Simulation summary

1. monoclinic C5Si4Sn (No. 8), B substituting for C (site 3 of 5), 1 in 15: GGA-PBEsol cell length a 10.61 Å, cell length b 3.142 Å, c lattice constant 7.853 Å, avg. dopant–NN distance (2 neighbors) 1.924 Å, volume change per atom 1.043 %
2. orthorhombic HfO4Zr (No. 50): GGA-PBEsol theoretical largest E_g near the Fermi energy 4.187 eV, theoretical gap between the highest occupied and lowest unoccupied levels 4.187 eV
3. rhombohedral Al2GaO6Sc (No. 146): WC (remark: doubtful: it includes the strain energy of another functional's geometry) formation energy -3.05 eV/atom
4. cubic AlHfPd (No. 216), Ag substituting for Pd, 25% Ag: PW91 (remark: doubtful) average DOS within approximately ±0.4 eV of the Fermi level 0.935 states/eV per atom
5. monoclinic MgPb4S6Sn(110) slab (No. 10), 3.6 Å film: GGA-PBEsol (remark: doubtful: it includes the strain energy of another functional's geometry) surface energy 0.51 J/m2
6. trigonal Ge4Si3Sn (No. 156), neutral Si vacancy (site 3 of 3), 32-atom cell: GGA-PBE average DOS within approximately ±0.4 eV of the Fermi level 0.181 states/eV per atom
7. rhombohedral AlAsInP(11-20) slab (No. 160), 8.2 Å film: GGA-PBEsol electron affinity 4.11 eV
8. AgCl6InRb2 double perovskite (No. 225): GGA-PBE formation energy -1.38 eV/atom
9. orthorhombic C3Hf2Ti(001) slab (No. 71), 14.3 Å film: GGA-PBEsol average distance from each atom to its closest neighbor 2.197 Å, slab thickness between the outermost nuclei 12.53 Å, shortest interatomic distance 2.134 Å
10. orthorhombic Hg2S4SeZn3(010) slab (No. 44), 5.9 Å film: PET-OMAD-S (machine-learned potential) surface energy 0.39 J/m2
11. trigonal CuI (No. 156): GGA-PBE theoretical E_gap 1.58 eV; vs expt.: CuI (sphalerite, F-43m): band gap 3.06 eV (298 K)
12. PtPdNi2Si2 (P3m1), (11-20) surface, 7.7 Å film: DFT-LDA theoretical E_gap 0.00 eV
13. Si, slab model of the (001) surface, about 10 Å thick: GGA-PBEsol cell length a 4.766 Å, average distance from each atom to its closest neighbor 2.421 Å, thickness between the outermost atoms 8.766 Å
14. MnTiO3 (R3c): HSE (remark: not the ground state) maximum site-projected spin moment 4.543 μ_B; vs expt.: ordered moment 3.9 μB (for Mn, 2 K, neutron diffraction)
15. half-Heusler PdSnZr, P substituting for Sn, 1 in 8: r²SCAN cell length a 6.320 Å, avg. dopant–NN distance (4 neighbors) 2.651 Å, volume change per atom -1.758 %
16. orthorhombic AlGaIn2N8Sc4 (No. 42): rev-vdW-DF2 (remark: doubtful: it includes the strain energy of another functional's geometry) formation energy -1.17 eV/atom
17. rhombohedral Bi2O6RuSc (No. 146), Si substituting for Bi (site 1 of 2), 1 in 6: MACE-MPA-0 (machine-learned potential) energy of substitution -1.52 eV
18. tetragonal AlN4Sc3 (No. 139), In substituting for Al, 1 in 4: PET-MAD-S 1.6 (machine-learned potential) energy of substitution 2.50 eV
19. β-Zn2V2O7 (C2/m), (110) surface, 10.1 Å film: PW91 (remark: doubtful: it includes the strain energy of another functional's geometry) surface energy 0.43 J/m2
20. monoclinic CdH4O4Zn (No. 10), 2D slab, 1 layer: r2SCAN+D3(BJ) cleavage energy E_cl 0.61 J/m2
21. cubic Mg3P2(111) slab (No. 224), 3.5 Å film: PBE0@PBE theoretical E_gap 2.76 eV; vs expt.: bulk Mg3P2 (Ia-3): band gap 1.6 eV (approximate value)
22. MgCu2-type Al2Sr (No. 227), neutral Sr-on-Al antisite, 48-atom cell: r²SCAN (remark: doubtful: the average over energy may be far from the value at the Fermi level itself, and can even change the other way) average DOS within approximately ±0.4 eV of the Fermi level 0.492 states/eV per atom
23. monoclinic In4SSe2Te (No. 8): PBE+D3(BJ) volume 30.1 A^3/atom
24. hexagonal Fe2SeTe(11-20) slab (No. 187), 8.0 Å film: WC work function φ 5.00 eV
25. defect stannite Ga2S4Zn(101) slab, 9.3 Å film: GGA-PBEsol electron affinity 4.32 eV
26. orthorhombic Ag3Au(001) slab (No. 59), 14.9 Å film: GGA-PBE work function φ 4.53 eV
27. monoclinic C2Ge3Si7 (No. 8): r²SCAN mean Ge NN distance 2.130 Å
28. orthorhombic Al2AsGaP2(010) slab (No. 44), 11.7 Å film: r²SCAN (remark: doubtful: it includes the strain energy of another functional's geometry) surface energy 1.07 J/m2
29. trigonal Hf2N3Ti (No. 164), neutral N vacancy (site 1 of 4), 48-atom cell: LAK average DOS within approximately ±0.4 eV of the Fermi level 0.335 states/eV per atom
30. NiRu (P4/mmm), (110) surface, 10.9 Å film: GGA-PBEsol surface energy 2.99 J/m2
31. HfTiGe2 (P21/m), (010) surface, 9.5 Å film: GGA-PBEsol average distance from each atom to its closest neighbor 2.575 Å, slab thickness between the outermost nuclei 7.912 Å, shortest interatomic distance 2.514 Å
32. trigonal Ge2SbScSe5 (No. 156): HSEsol theoretical E_gap 0.84 eV